DFT results

Ca15Mg6Sb4As2S12 (space group P3)
functional: r2SCAN+rVV10
magnetic moment per atom: 0.00 μ_B/atom

CuGeB6 (space group Cmce), (100) surface
functional: r²SCAN
remark: may be polar
E_surf: 1.96 J m⁻²

Ag2Hg2SiS5 (space group C2)
functional: r²SCAN
E_f: -0.36 eV per atom

Ti5Nb4Pt6B18 (space group P-6m2)
functional: r²SCAN
V/N: 10.4 Å3/atom

Li4CaW3O12 (space group P2/c)
functional: PBEsol
bulk modulus: 75 GPa

SrCaHf2O6 (space group R3)
functional: r2SCAN+rVV10
theoretical density: 7.27 g/cc
atomisation energy per atom: 7.15 eV per atom

TeSO5 (space group P-1)
functional: r2SCAN+D4
bulk modulus: 44 GPa

Li3Cd2SbO6 (space group C2/m)
functional: DD-r2SCANH with spin-orbit coupling
DD-r²SCANH direct–fundamental gap difference E_g,dir − E_g: 0.34 eV

TiF2 (titanium(II) fluoride) (space group Pnma)
functional: r²SCAN
E_f: -3.08 eV per atom

In3Nb2O4 (space group R-3m)
functional: r2SCAN+rVV10
calculated band gap E_g: 0.00 eV

NiGe2 (nickel digermanide) (space group Fm-3m)
functional: r²SCAN
magnetic moment per atom: 0.00 μ_B/atom

Hg3Zn3Se4S2 (space group P-421m)
functional: r2SCAN+rVV10
elastic shear modulus: 20 GPa
Young's modulus E: 53 GPa

Zn5InTe6 (space group R3m)
functional: r²SCAN
theoretical density: 5.73 g/cc
energy above the convex hull of competing phases: 32 meV/atom
atomisation energy per atom: 2.47 eV per atom
N(E_F): 0.07 per eV per atom

Zr3N4 (trizirconium tetranitride) (space group Pnma)
functional: r²SCAN
theoretical density: 6.29 g/cc
energy above the convex hull of competing phases: -27 meV/atom
atomisation energy per atom: 6.97 eV per atom
experimental value: Zr3N4 (cubic (c-Zr3N4), I-43d): density 7.15 g/cm³

SrSiO3 (strontium metasilicate) (space group P-1)
functional: r²SCAN
V/N: 14.9 Å3/atom
experimental value: SrSiO3 (C2/c): volume 14.87 Å³/atom (293 K, diffraction)

Cr11V4O24 (space group R3)
functional: HSE06
E_f: -2.40 eV per atom

ScPt5Ga2 (space group P4/mmm)
functional: r²SCAN
magnetic moment per atom: 0.00 μ_B/atom

Nb4AlC2 (space group P63/mmc)
functional: r²SCAN
bulk modulus: 205 GPa

Mn2FeAl3 (103) (space group P4/mmm), slab: large
functional: r²SCAN
r2SCAN-calculated hydrogen adsorption energy ΔE_H: -0.50 eV

Sr6CuNi4O15 (space group C2)
functional: r²SCAN
E_f: -2.04 eV per atom

ScTi4C5 (001) (space group I4/m)
functional: r²SCAN
E_surf: 1.70 J m⁻²

Li2CuAl (space group F-43m)
functional: r²SCAN
bulk modulus: 58 GPa

LiSrScN2 (space group P21/c)
functional: HSE06
calculated minimum direct band gap: 3.23 eV
calculated band gap in the presence of spin-orbit coupling: 3.20 eV

Ba8In5Ta5O27 (space group P-3m1)
functional: r²SCAN
theoretical density: 7.82 g/cc
energy above the convex hull of competing phases: 27 meV/atom
atomisation energy per atom: 6.13 eV per atom